DFT results

HSE06@PBE predicts that the gallium nitride (10-10) surface (5.5 Å slab) has an E_vac − E_CBM of 3.48 eV. Measurements on it find an electron affinity of 4.06 eV ((10-10) face, scanning tunnelling spectroscopy in vacuum). HSE06@PBE gives the (100) surface of CsSrBr3 (Pnma) (4.2 Å film) an E_vac − E_CBM of 2.10 eV. HSE06@PBE gives the (010) surface of LaYO3 (C2/m) (3.8 Å film) an E_vac − E_CBM of 1.19 eV. DFT (PBEsol) predicts that the CuPt-ordered GaAlAs2 (11-20) surface (R3m) (12.1 Å slab) has an E_vac − E_CBM of 4.28 eV. MS2 gives a 2D slab of beta-gallium selenide (P6_3/mmc) (2-layer slab) an E_vac − E_CBM of 3.74 eV. Measurements on GaSe (phase not stated) find an electron affinity of 3.35 eV. HSE06+D4 predicts that the defect stannite zinc thiogallate (101) surface (9.3 Å slab) has an E_vac − E_CBM of 3.80 eV. HSE03 gives the K2MgMnF6 (110) surface (C2/m) (12.4 Å slab) an E_vac − E_CBM of 0.91 eV. DFT (PBEsol) gives the Zn5S3Te2 (100) surface (C2) (17.8 Å slab) an E_vac − E_CBM of 4.31 eV. hybrid DFT (HSE06) gives the Mg3ZnO4 (110) surface (P4/mmm) (6.4 Å slab) an E_vac − E_CBM of 2.14 eV. DFT (PBEsol) predicts that the Mg2Cd2HgTeSe4 (100) surface (C2) (9.7 Å slab) has an E_vac − E_CBM of 4.75 eV. DFT (PBEsol) gives the (100) surface of Cd2SSe (Pmn21) (6.3 Å film) an E_vac − E_CBM of 4.14 eV. DFT (LDA) gives the (010) surface of TlGaAlP3 (Imm2) (4.0 Å film) an E_vac − E_CBM of 4.06 eV.